First-principles data

BaPd2Bi2 (space group P4/mmm)
functional: revPBE
calculated band gap Eg: 0.00 eV

CrB-type WB, [001] axis strained uniaxially by +1.5%
functional: PW91
DOS within ~0.2 eV of EF: 0.394 states/eV per atom
avg. Fermi velocity vF: 6.656 10⁵ m/s

Ba3HfZr2O9 (space group P4/mmm, No. 123)
functional: SevenNet-l3i5 (machine-learned potential)
remark: without LO-TO splitting
ω_max(Γ): 696 1/cm

ordered PbSe0.875Te0.125 (space group C2/m, No. 12)
functional: PBEsol
volume per atom: 28.9 Å³ per atom

Cs3LuCl3Br3 (space group R3m, No. 160), pressure: 1 GPa
functional: PBEsol
volume per atom: 38.5 Å³ per atom

ZrSiO4 (space group P321, No. 150)
functional: LDA
volume per atom: 20.0 Å³ per atom
measured: ZrSiO4 (I41/amd): volume 10.94 Å³/atom (diffraction)

Mn2CoO3 (space group P-3m1, No. 164)
functional: PBEsol
volume per atom: 9.7 Å³ per atom

Ca2CuO2Cl2 (space group I4/mmm, No. 139)
functional: PBE+D4
calculated band gap Eg: 0.00 eV
measured: band gap 2.0 eV (single crystal, 77 K, scanning tunnelling spectroscopy)

ordered Hf0.6Zr0.4N (space group R-3m, No. 166), [1-100] axis strained uniaxially by -1%
functional: PET-OMAD-S (machine-learned potential)
volume per atom: 11.5 Å³ per atom

ZnTe, under uniaxial strain of +3% in the [110] direction, other dimensions fixed
functional: MACE-MPA-0 (machine-learned potential)
strain-induced change in total energy: 6.245 meV atom⁻¹
uniaxial tensile stress (negative in compression): 2.161 GPa

ordered Ba0.5Sr0.5ZrO3 (space group Fm-3m, No. 225), pressure: 7.5 GPa
functional: PBE
unit cell dimension a: 8.274 Å
calculated density: 5.903 g/cm³
mean nearest-neighbour (NN) spacing: 2.240 Å
Zr-site bond length averaged over the 6 nearest neighbours: 2.068 Å

MnFeAlAs (space group P21, No. 4), [100] axis strained uniaxially by +1%
functional: PET-OMat-S (machine-learned potential)
strain-induced change in total energy: 0.714 meV atom⁻¹
uniaxial tensile stress (negative in compression): 1.716 GPa

SnSi3 (space group Fmm2), +0.75% biaxial strain in the (010) plane
functional: PBE
softest optical mode frequency at q = 0 (negative if unstable): 95.76 1/cm

GeBi2Te4 (space group R3m, No. 160), under biaxial strain of -3% in the (0001) plane
functional: rVV10
unit cell dimension a: 4.290 Å
c-axis lattice parameter: 43.76 Å
calculated density: 7.148 g/cm³
mean nearest-neighbour (NN) spacing: 3.046 Å
min. Ge–1NN distance: 2.865 Å
first-shell Ge bond distance (max.): 2.865 Å
measured: unstrained GeBi2Te4 (hexagonal, R-3m): density 7.54 g/cm³ (experimental density)

YSc2N3 (space group C2/m, No. 12)
functional: PBE
remark: doubtful: the gap is so narrow that the bands may be crossed or inverted
calculated band gap Eg: 0.05 eV

RuNiSi4 (space group R-3m, No. 166)
functional: SevenNet-l3i5 (machine-learned potential)
remark: without LO-TO splitting
ω_max(Γ): 307 1/cm

TiTaNb2N4 (space group P4/mmm, No. 123), pressure: 6 GPa
functional: PBEsol
unit cell dimension a: 3.055 Å
c-axis lattice parameter: 8.600 Å
calculated density: 9.735 g/cm³
mean nearest-neighbour (NN) spacing: 2.121 Å
min. N–1NN distance: 2.102 Å
first-shell N bond distance (max.): 2.198 Å

CuSbF2Cl2 (space group P4mm, No. 99)
functional: PBE+D3(BJ)
DOS within ~0.2 eV of EF: 0.124 states/eV per atom

wurtzite AlAs (space group P63mc), -3% biaxial strain in the (10-10) plane, other dimensions held
functional: GFN1-xTB (tight binding)
strain-induced change in total energy: 20.10 meV atom⁻¹
avg. in-plane stress (+ = tension): -5.054 GPa

Ba2ZrSnO6 (space group P4/mmm, No. 123)
functional: HSE06@PBE
calculated band gap Eg: 3.96 eV
measured: BaZr0.5Sn0.5O3 (alloy, Pm-3m): band gap 4.2 eV (UV-vis diffuse reflectance at room temperature)

ordered In0.75Ga0.25Se0.75S0.25 (space group P3m1, No. 156), under biaxial strain of +1.5% in the (0001) plane
functional: PBE+D3(BJ)
unit cell dimension a: 3.983 Å
c-axis lattice parameter: 16.30 Å
calculated density: 5.066 g/cm³
mean nearest-neighbour (NN) spacing: 2.600 Å
min. Ga–1NN distance: 2.545 Å
first-shell Ga bond distance (max.): 2.634 Å

ordered InAl0.5Ga0.5Se3 (space group P-6m2, No. 187)
functional: PBEsol
E_form: -0.46 eV/atom

CaCu2O2 (space group I41/amd), -0.8% uniaxial strain along [110]
functional: PBE
remark: doubtful
uniaxial tensile stress (negative in compression): -0.474 GPa

ordered MoS0.5Se1.5, 2D sheet, uniaxial strain εxx = +2%, x ∥ shortest lattice vector
functional: GFN1-xTB (tight binding)
softest optical mode frequency at q = 0 (negative if unstable): 89.10 1/cm